First-principles data

Compound, Space group, System, Method, Remark, Result, lab value
cubic BAs, F-43m, (331) surface, DFT (PBEsol), may be polar, surface energy γ 1.94 J/m^2, -
monoclinic Ba2V3O9, P21, -, r2SCAN+U, -, average volume per atom 14.9 Å3/atom, volume = 14.70 Å³/atom (diffraction)
orthorhombic BaIn2Sb4, Pnma, -, r2SCAN+rVV10, -, ΔH_f -0.50 eV per atom, -
monoclinic Mg2NbN3, C2/c, -, HSE06 hybrid DFT, -, calculated band-gap energy 1.96 eV, -
hexagonal Hf5CoSn3, P63/mcm, -, "r2SCAN+DMFT at 600 K with a fixed double counting, paramagnetic", -, "E_g (DMFT, paramagnetic) 0.0 eV; ratio of the DMFT effective mass to the band mass 1.06; electronic specific heat coefficient γ per formula unit from dynamical mean-field theory 19.7 mJ/(mol K²); largest single-axis instantaneous local moment from dynamical mean-field theory 1.39 μ_B; largest long-lived local moment along one axis in paramagnetic DMFT 0.18 μ_B", -
Sm2Ir3Ge5, Ibam, (021) surface, r2SCAN meta-GGA, -, surface energy γ 1.39 J/m^2, -
monoclinic Ti3VMo, P21/m, -, "r2SCAN+DMFT at 600 K with a fixed double counting, paramagnetic", -, "E_g (DMFT, paramagnetic) 0.0 eV; ratio of the DMFT effective mass to the band mass 1.25; electronic specific heat coefficient γ per formula unit from dynamical mean-field theory 19.6 mJ/(mol K²); largest single-axis instantaneous local moment from dynamical mean-field theory 1.97 μ_B; largest long-lived local moment along one axis in paramagnetic DMFT 0.50 μ_B", -
tetragonal Fe2WO6, P42/mnm, -, r2SCAN+U, -, maximum magnetic moment on an individual atom 3.99 μ_B; magnetisation μ_0M 0.00 T; energy by which FM order is favored over the best competing order -96 meV per magnetic atom, -
rhombohedral V3Ru4Si, R-3m, (11-23)-oriented surface, r2SCAN meta-GGA, -, surface energy γ 2.74 J/m^2, -
cubic potassium thioantimonite (K3SbS3), P213, -, r2SCAN+rVV10, -, ΔH_f -1.17 eV per atom, -
monoclinic SbSe2, C2/m, -, "a photovoltaic cell's simulation (drift-diffusion, with HSE06's gap and AMSET on r2SCAN's bands)", -, photovoltaic efficiency η in sunlight 11.6 %; J–V curve fill factor under solar irradiation 70 %; short-circuit responsivity under the solar spectrum 335 mA/W; open-circuit voltage (V_OC) in sunlight 0.49 V, -
orthorhombic BaLaAgS3, Pnma, -, r2SCAN+rVV10, -, average volume per atom 26.0 Å3/atom, -